| formula | symmetry | system | experiment | method | computed band gap [eV] |
|---|---|---|---|---|---|
| ZrNbN2 | I4_1/amd | - | - | LDA | 0.00 |
| Ba2YInSe5 | Cmc2_1 | +0.5% biaxial strain in the (001) plane | unstrained Ba2YInSe5 (Cmc21): band gap = 2.31 eV (powder, diffuse reflectance) | GLLB-SC | 2.36 |
| ordered NaMnP0.5As0.5 | P4mm | spins alternating (100) planes | - | r²SCAN | 0.59 |
| Ge8SiC | Imm2 | - | - | GFN1-xTB (tight binding) | 0.00 |